First-principles data

At the r2SCAN+rVV10 level, a configurationally random alloy of Pb0.867Zn0.133Te in Fm-3m shows a V/N of 33 Å³/atom.
According to r2SCAN+rVV10, a configurationally random alloy of Pb0.889Mg0.111Se in Fm-3m has a V/N of 28 Å³/atom.
According to r2SCAN meta-GGA, a random alloy of Cu2HgGe0.467Sn0.533S4 in I-42m has a V/N of 21 Å³/atom.
According to r2SCAN+U, a configurationally random alloy of (V0.125Al0.875)2O3 in R-3c has a V/N of 9 Å³/atom.
At the r2SCAN+U level, a configurationally random alloy of Mo0.5Ge0.5O2 in P4_2/mnm shows a V/N of 10 Å³/atom.
According to r2SCAN+rVV10, a configurationally random alloy of Sn(Se0.924O0.076)2 in P-3m1 has a V/N of 26 Å³/atom.
According to r2SCAN meta-GGA, a configurationally random alloy of (Lu0.625Gd0.375)2O3 in Ia-3 has a V/N of 15 Å³/atom.
According to r2SCAN+U, FeMoO4 in P2/c has a V/N of 11 Å³/atom.
According to r2SCAN meta-GGA, La3Fe2O10 in C2/m has a V/N of 13 Å³/atom.
At the r2SCAN+rVV10 level, 2H-MoS2 shows a V/N of 18 Å³/atom. Experiment gives MoS2 (P63/mmc) a volume of 17.86 Å³/atom (diffraction).
According to r2SCAN meta-GGA, a configurationally random alloy of Ni0.25Pd0.75Ge in Pnma has a V/N of 15 Å³/atom.
At the r2SCAN meta-GGA level, a configurationally random alloy of Ca(Au0.25Zn0.75)2 in Imma shows a V/N of 21 Å³/atom.
At the r2SCAN meta-GGA level, a random alloy of Ni0.233Co0.767Al in Pm-3m shows a V/N of 12 Å³/atom.
At the r2SCAN meta-GGA level, a configurationally random alloy of Cu2Hg0.5Fe0.5SiS4 in Pmn2_1 shows a V/N of 19 Å³/atom.
According to r2SCAN meta-GGA, a configurationally random alloy of (Ag0.75Cu0.25)2CdSiS4 in Pmn2_1 has a V/N of 21 Å³/atom.
At the r2SCAN meta-GGA level, a configurationally random alloy of AgAlSSe in I-42d shows a V/N of 23 Å³/atom.
At the r2SCAN meta-GGA level, a configurationally random alloy of V0.75Lu0.25B2 in P6/mmm shows a V/N of 9 Å³/atom.
At the r2SCAN+rVV10 level, NpSnBr6 in C2/m shows a V/N of 35 Å³/atom.
According to r2SCAN+rVV10, Zr2SiAsTe2 in P-4m2 has a V/N of 23 Å³/atom.
At the r2SCAN+rVV10 level, Pt2Te3 in R-3m shows a V/N of 24 Å³/atom. As measured, it has a volume of 23.54 Å³/atom (diffraction).
According to r2SCAN+rVV10, Cs2PbI3Br in I4mm has a V/N of 51 Å³/atom.
At the r2SCAN+rVV10 level, a configurationally random alloy of Al0.733V0.267Sb in F-43m shows a V/N of 29 Å³/atom.
At the r2SCAN meta-GGA level, a configurationally random alloy of Ti2.5V2.5Te4 in I4/m shows a V/N of 23 Å³/atom.
At the r2SCAN+rVV10 level, 4H-NbSe2 in P-6m2 shows a V/N of 22 Å³/atom. When it is measured, the volume is 22.24 Å³/atom (diffraction).
According to r2SCAN meta-GGA, V4C3 in Cmmm has a V/N of 10 Å³/atom.
According to r2SCAN meta-GGA, a configurationally random alloy of ScInN (Sc fraction 0.754) in Fm-3m has a V/N of 12 Å³/atom.
At the r2SCAN meta-GGA level, a configurationally random alloy of (Ga0.625Al0.375)2O3 in R-3c shows a V/N of 9 Å³/atom.
According to r2SCAN meta-GGA, Li4LaAg5 in P4/mmm has a V/N of 18 Å³/atom.
According to r2SCAN+rVV10, RhIrBr6 in C2 has a V/N of 26 Å³/atom.
At the r2SCAN meta-GGA level, a random alloy of Cd0.875Zn0.125GeP2 in I-42d shows a V/N of 22 Å³/atom.
At the r2SCAN meta-GGA level, a random alloy of MnCoSi0.5Ge0.5 in Pnma shows a V/N of 12 Å³/atom.
According to r2SCAN+U, a random alloy of LaTi0.5Sc0.5O3 in Pnma has a V/N of 13 Å³/atom.